ordered GaP0.8As0.2 (R3m)
functional: HSE06
calculated minimum direct band gap: 2.123 eV
hole conductivity effective mass (directional harmonic mean): 0.232 m_0
observed: GaP0.8As0.2 (alloy, F-43m): smallest direct gap 2.44 eV (polycrystal, 1e+17 carriers per cm³, 300 K, electroreflectance)

lithium platinum oxide (Li2PtO3) (C2/m), 5 GPa
functional: r2SCAN+D3(BJ)
calculated minimum direct band gap: 2.526 eV
observed: Li2PtO3 (C2/m) at ambient pressure: band gap 2.3 eV (UV-visible reflectance)

MoMgSrBaO6 (F-43m), 5 GPa
functional: r²SCAN
frequency of the lowest Γ-point optical mode (negative values denote imaginary frequencies): 10.63 cm-1
relative permittivity εr (electronic contribution, averaged over directions): 4.512
directionally averaged long-wavelength refractive index: 2.124
birefringence n∥ − n⊥ relative to the optic axis: 0.000

Nb4Ag3 (P6/mmm)
functional: HSE06
frequency of the lowest Γ-point optical mode (negative values denote imaginary frequencies): 81.18 cm-1

3R-WS2, +6.75% shear deformation between [11-20] and [0001]
functional: r2SCAN+D3(BJ)
remark: without LO-TO splitting
highest-frequency Γ mode without LO–TO splitting: 440 cm-1
observed: unstrained WS2 (P63/mmc): highest zone-centre phonon 438.3 cm⁻¹ (powder, 300 K, infrared reflectance)

magnesium iron oxide (MgFe2O3) (C2/m), 3 GPa
functional: PBEsol
remark: not the ground state
volume: 9 A^3/atom

Mg2Cd3S4Se (Imm2), +0.75% biaxial strain in the (001) plane
functional: PET-OMAD-S (machine-learned potential)
volume: 25 A^3/atom

calcium gold phosphide (Ca2AuP) (Fm-3m)
functional: LDA
G_VRH: 38.22 GPa
Young's modulus (Voigt–Reuss–Hill average): 96.54 GPa
elastic modulus C11: 140.7 GPa
elastic modulus C12: 31.53 GPa
elastic modulus C44: 30.00 GPa

intermetallic YScAg2 (Fm-3m)
functional: vdW-DF3-opt2
volume: 22 A^3/atom

MoPt2-type Pt2W, 8 GPa
functional: HISS
remark: without LO-TO splitting
highest-frequency Γ mode without LO–TO splitting: 209 cm-1

ordered Hg0.2Zn0.8S0.2Se0.8 (R3m), +0.5% biaxial strain parallel to (10-10)
functional: PBEsol
frequency of the lowest Γ-point optical mode (negative values denote imaginary frequencies): 22.29 cm-1

ordered Cd0.4Zn0.6S0.4Se0.6 (R3m)
functional: PET-OMat-S (machine-learned potential)
formation energy per atom: -0.7 eV per atom

iridium rhodium silicide (IrRh2Si2) (C2/m)
functional: rev-vdW-DF2
N(E) within ~0.4 eV of EF: 0.257 states/eV per atom
enthalpy of mixing ΔH_mix from the P-3m1 end members Ir3Si2 and Rh3Si2: -4.577 meV per atom

Mg2ZnO3 (P3m1), at 3 GPa
functional: HSE06
calculated band gap: 3.7 eV

Ga2InBSb3P (Cm), +2% biaxial strain parallel to (010)
functional: PBEsol
frequency of the lowest Γ-point optical mode (negative values denote imaginary frequencies): 36.59 cm-1

cobalt nitride (Co2N) (Pnnm)
functional: r²SCAN
remark: without LO-TO splitting
highest-frequency Γ mode without LO–TO splitting: 614 cm-1

BaSi2 (P4332), +0.5% uniaxial strain along [001]
functional: r²SCAN
remark: without LO-TO splitting
highest-frequency Γ mode without LO–TO splitting: 350 cm-1
observed: BaSi2 (orthorhombic, Pnma): highest zone-centre phonon 486 cm⁻¹ (film, Raman microscopy)

intermetallic Zr2AuAg (Pmmm)
functional: HISS+SOC
remark: doubtful: it relaxed to a cell whose proportions differ from the given one's by over 8%
volume: 20 A^3/atom

calcium magnesium bismuth iodide (CaMgBiI) (R-3m)
functional: r2SCAN+D3(BJ)
hole conductivity effective mass (directional harmonic mean): 0.351 m_0

magnesium beryllium selenide (MgBeSe2) (I-42d)
functional: SG4
hole conductivity effective mass (directional harmonic mean): 0.447 m_0
G_VRH: 25.96 GPa
Young's modulus (Voigt–Reuss–Hill average): 68.34 GPa
elastic modulus C11: 94.38 GPa
elastic modulus C12: 48.99 GPa
elastic modulus C13: 51.88 GPa

dysprosium cobalt silicide (DyCoSi) (P4/nmm)
functional: WC
N(E) within ~0.2 eV of EF: 5.331 states/eV per atom
near-EF spin polarization: -89.47 %
highest spin moment of any atom: 4.760 μB

LaB2C2 (I4/mcm), in the YB2C2 lattice
functional: HSE06
N(E) within ~0.2 eV of EF: 0.131 states/eV per atom

ordered Ga0.25Al0.75N (P3m1), uniaxial strain ε = +2.4% along [0001]
functional: r²SCAN
a: 3.112 Å
lattice constant c: 10.32 Å
mass density: 3.967 g cm⁻³
mean nearest-neighbour (NN) spacing: 1.906 Å
shortest Ga–neighbor distance in the first coordination shell: 1.931 Å
largest Ga–ligand distance in the first coordination shell: 1.994 Å

AlGa4N2Sb3 (R3m)
functional: PET-MAD-S 1.6 (machine-learned potential)
elastic modulus C11: 49.29 GPa
elastic modulus C12: 75.14 GPa
elastic modulus C13: 48.16 GPa
elastic modulus C33: 138.5 GPa
elastic modulus C44: 26.70 GPa

zinc tin bromide (ZnSnBr6) (R-3)
functional: r²SCAN
calculated band gap: 1.3 eV

B2 GaCo, +4.5% shear deformation between [001] and [110]
functional: r²SCAN
calculated band gap: 0.0 eV

YSbO4 (I4_1/amd)
functional: HSE06
calculated band gap: 4.3 eV

In2GaAlP4 (Cm), -2.4% biaxial strain in the (100) plane
functional: evGW0@PBEsol
calculated minimum direct band gap: 1.953 eV

NiSi2P3 (Imm2)
functional: AM05
N(E) within ~0.2 eV of EF: 0.237 states/eV per atom

PtZrS2Se2 (C2/m)
functional: GW (G0W0 from HSE06)
calculated band gap: 1.2 eV

thallium magnesium gallium chloride (TlMgGaCl6) (P312), in the TlMgInCl6 lattice
functional: PBEsol
calculated minimum direct band gap: 3.178 eV

YLuPBiO8 (I-4m2)
functional: r2SCAN+D3(BJ)
conduction-band effective mass: 0.64 m_0